Computed values

Ag2Cu3 [R-3m] by EAM (force field) (remark: without LO-TO splitting) -> highest-frequency Γ mode without LO–TO splitting 243 1/cm
hexagonal LuIn$_{2}$GaO$_{6}$ [P$\bar{6}$m2] by r²SCAN (remark: without LO-TO splitting) -> highest-frequency Γ mode without LO–TO splitting 689 1/cm
tetragonal barium indium niobate [P4/mmm], +3% biaxial strain in (001), no Poisson relaxation by PBEsol (remark: without LO-TO splitting) -> highest-frequency Γ mode without LO–TO splitting 728 1/cm
tetragonal Ga$_{3}$AsSb$_{2}$ [I$\bar{4}$m2], lattice parameters set to In$_{3}$AsSb$_{2}$ values by PBEsol (remark: without LO-TO splitting) -> highest-frequency Γ mode without LO–TO splitting 186 1/cm
rhombohedral Mg$_{2}$LaPt$_{9}$ [R$\bar{3}$m] by PET-OMat-S (machine-learned potential) (remark: without LO-TO splitting) -> highest-frequency Γ mode without LO–TO splitting 242 1/cm
rhombohedral ordered In$_{0.5}$Al$_{1.5}$O$_{3}$ [R$\bar{3}$] by r²SCAN (remark: without LO-TO splitting) -> highest-frequency Γ mode without LO–TO splitting 731 1/cm
trigonal ordered Hg$_{0.5}$Zn$_{0.5}$Te [P3m1], +1% strain applied along the [0001] axis by PET-OMat-S (machine-learned potential) (remark: without LO-TO splitting) -> highest-frequency Γ mode without LO–TO splitting 160 1/cm
orthorhombic TiHf$_{2}$NbSe$_{8}$ [Cmm2] by MACE-MPA-0 (machine-learned potential) (remark: without LO-TO splitting) -> highest-frequency Γ mode without LO–TO splitting 213 1/cm
hexagonal InGa$_{2}$Sb$_{3}$ [P6$_{3}$mc] by LDA (remark: without LO-TO splitting) -> highest-frequency Γ mode without LO–TO splitting 216 1/cm
tetragonal lithium nitride hydride [I4$_{1}$/a], biaxially strained by -2% in the (100) plane by PBEsol (remark: without LO-TO splitting) -> highest-frequency Γ mode without LO–TO splitting 936 1/cm [experiment: unstrained Li4NH (I41/a): highest zone-centre phonon 775 cm⁻¹ (powder, Raman spectroscopy)]
ScLuIn2O6 [I-42m] by SevenNet-l3i5+D3(BJ) (machine-learned potential) (remark: without LO-TO splitting) -> highest-frequency Γ mode without LO–TO splitting 901 1/cm
PtPdBr8 [Imm2] by RPBE (remark: without LO-TO splitting) -> highest-frequency Γ mode without LO–TO splitting 221 1/cm
CdZnSSe [Pmm2] by Stillinger-Weber (force field) (remark: without LO-TO splitting) -> highest-frequency Γ mode without LO–TO splitting 430 1/cm
CoAuZn2 [P4/mmm] by PET-OMat-S (machine-learned potential) (remark: without LO-TO splitting) -> highest-frequency Γ mode without LO–TO splitting 216 1/cm
orthorhombic In$_{2}$NP [Pmc2$_{1}$], +2% strain applied along the [100] axis by SevenNet-l3i5+D3(BJ) (machine-learned potential) (remark: without LO-TO splitting) -> highest-frequency Γ mode without LO–TO splitting 472 1/cm
rhombohedral bismuth scandate [R3c], lattice parameters set to BiFeO$_{3}$ values by PET-OMat-S (machine-learned potential) (remark: without LO-TO splitting) -> highest-frequency Γ mode without LO–TO splitting 696 1/cm